compound	symmetry	case	measured	theory	remark	result
tetragonal FeNiSi2Zr	I-4m2	-	-	DFT (r2SCAN)	-	lattice constant a 3.732 angstrom; cell parameter along the c axis 9.676 angstrom
rhombohedral Au2BaSn	R-3m	Cd-on-Au substitution, 1 out of 16	-	DFT (r2SCAN)	-	lattice constant a 4.795 angstrom; cell parameter along the c axis 16.97 angstrom; mean dopant–neighbour distance over the 10 closest atoms 3.230 angstrom; change in average atomic volume 0.770 %
TaNi5	C2/m	-	-	DFT (r2SCAN)	-	lattice constant a 8.066 angstrom; length of lattice vector b 3.540 angstrom; cell parameter along the c axis 5.104 angstrom; D_calc 11.43 g/cm³; ⟨dNN⟩ 2.489 angstrom; conventional unit-cell parameter β 109.0 °
tetragonal Al3Ti	I4/mmm	In-on-Al substitution (site 3 of 5), 8.33% In-doped	-	DFT (r2SCAN)	-	lattice constant a 3.891 angstrom; cell parameter along the c axis 33.95 angstrom; mean dopant–neighbour distance over the 12 closest atoms 2.904 angstrom; change in average atomic volume 3.005 %
Al2InZn2	-	(100)-oriented slab, thickness ≈ 10 Å, indices referred to the ordered cell	-	DFT-PBEsol	-	lattice constant a 3.965 angstrom; length of lattice vector b 11.52 angstrom; ⟨dNN⟩ 2.614 angstrom; out-of-plane distance between the outermost atoms 8.068 angstrom
monoclinic Ag2Rb2Se2Te2Zr	C2	Ba-on-Rb substitution, 1 out of 8	-	DFT (r2SCAN)	-	lattice constant a 6.376 angstrom; length of lattice vector b 14.49 angstrom; cell parameter along the c axis 6.366 angstrom; mean dopant–neighbour distance over the 18 closest atoms 4.088 angstrom; change in average atomic volume -1.048 %
trigonal Ag3Al2Cu	P3m1	Si-on-Al substitution (site 2 of 2), 1 out of 8	-	DFT (r2SCAN)	-	lattice constant a 2.850 angstrom; cell parameter along the c axis 13.52 angstrom; mean dopant–neighbour distance over the 12 closest atoms 2.833 angstrom; change in average atomic volume -0.211 %
monoclinic MgPb4S4Se	Cm	Te-on-S substitution (site 4 of 4), 1 out of 12	-	DFT (r2SCAN)	-	lattice constant a 7.239 angstrom; length of lattice vector b 4.174 angstrom; cell parameter along the c axis 17.47 angstrom; mean dopant–neighbour distance over the 6 closest atoms 3.088 angstrom; change in average atomic volume 2.817 %
rhombohedral AsB5P3Sb	R3m	-	-	DFT (r2SCAN)	-	lattice constant a 3.349 angstrom; cell parameter along the c axis 41.12 angstrom
monoclinic BiNa3O4	P2/c	-	a = 5.871, b = 6.696 Å (diffraction, on the paper's own axes)	DFT (r2SCAN)	-	lattice constant a 5.828 angstrom; length of lattice vector b 6.668 angstrom; cell parameter along the c axis 5.653 angstrom; D_calc 5.494 g/cm³; ⟨dNN⟩ 2.189 angstrom; conventional unit-cell parameter β 109.8 °
tetragonal CrNiPt2	P4/mmm	Mn-on-Cr substitution, 1 out of 8	-	DFT (r2SCAN)	-	lattice constant a 3.850 angstrom; cell parameter along the c axis 3.689 angstrom; mean dopant–neighbour distance over the 12 closest atoms 2.690 angstrom; change in average atomic volume 0.062 %
trigonal Cl6Cs2Sn	P-3m1	-	-	hybrid DFT (HSE06)	-	lattice constant a 7.382 angstrom; cell parameter along the c axis 6.375 angstrom; D_calc 3.296 g/cm³; ⟨dNN⟩ 2.726 angstrom; minimum nearest-neighbour distance 2.448 angstrom
rhombohedral LaNiO3	-	-	a = 5.452, c = 13.157 Å (295 K, X-ray powder diffraction)	DFT (r2SCAN)	-	lattice constant a 5.427 angstrom; cell parameter along the c axis 13.08 angstrom
orthorhombic ordered GaP0.125As0.875	Fmm2	Te-on-As substitution (site 1 of 3), 1 out of 21	-	DFT (r2SCAN)	-	lattice constant a 8.041 angstrom; length of lattice vector b 16.04 angstrom; cell parameter along the c axis 11.35 angstrom; mean dopant–neighbour distance over the 4 closest atoms 2.697 angstrom; change in average atomic volume 2.124 %
Ni3Se4O10Cl2	C2/m	Ga substituting for Se, 1 in 8	-	DFT (r2SCAN)	not the ground state	lattice constant a 7.453 angstrom; length of lattice vector b 13.79 angstrom; cell parameter along the c axis 5.606 angstrom; mean dopant–neighbour distance over the 3 closest atoms 1.796 angstrom; change in average atomic volume -0.060 %
cubic AuCu4Gd	F-43m	-	a = 7.143 Å (polycrystal, 295 K, powder X-ray diffraction)	DFT-PBEsol	-	lattice constant a 7.040 angstrom
rhombohedral ordered W0.5Mo0.5Se2	R3m	I-on-Se substitution (site 4 of 4), 1 out of 16	-	r²SCAN+rVV10	-	lattice constant a 3.319 angstrom; cell parameter along the c axis 39.81 angstrom; mean dopant–neighbour distance over the 3 closest atoms 2.798 angstrom; change in average atomic volume 2.049 %
tetragonal Ag2Cu3	I4/mmm	-	-	DFT (r2SCAN)	-	lattice constant a 2.805 angstrom; cell parameter along the c axis 17.53 angstrom; D_calc 9.783 g/cm³; ⟨dNN⟩ 2.562 angstrom; minimum nearest-neighbour distance 2.470 angstrom
tetragonal Ba2FeNbO6	P4/mmm	Ta-on-Nb substitution, 1 out of 4	-	DFT-PBEsol	not the ground state	lattice constant a 3.985 angstrom; cell parameter along the c axis 8.219 angstrom; mean dopant–neighbour distance over the 6 closest atoms 1.983 angstrom; change in average atomic volume 0.222 %
trigonal Al8C8PbV15	P3m1	-	-	DFT-PBEsol	-	lattice constant a 5.793 angstrom; cell parameter along the c axis 13.37 angstrom
Sr2PdIn2Sn4	I4/mmm	-	-	DFT (r2SCAN)	-	lattice constant a 7.076 angstrom; cell parameter along the c axis 9.828 angstrom; D_calc 6.655 g/cm³; ⟨dNN⟩ 2.909 angstrom; minimum nearest-neighbour distance 2.735 angstrom
hexagonal NaPZn	P63/mmc	-	-	DFT (r2SCAN)	-	lattice constant a 4.007 angstrom; cell parameter along the c axis 8.583 angstrom
Y2Ni6B	-	(111) film, about 9 Å thick (on the ordered crystal's own axes)	-	DFT-PBEsol	-	lattice constant a 5.462 angstrom; ⟨dNN⟩ 2.145 angstrom; out-of-plane distance between the outermost atoms 7.208 angstrom
monoclinic IrLa4SSe2	P2/m	-	-	DFT (r2SCAN)	-	lattice constant a 7.497 angstrom; length of lattice vector b 4.187 angstrom; cell parameter along the c axis 7.585 angstrom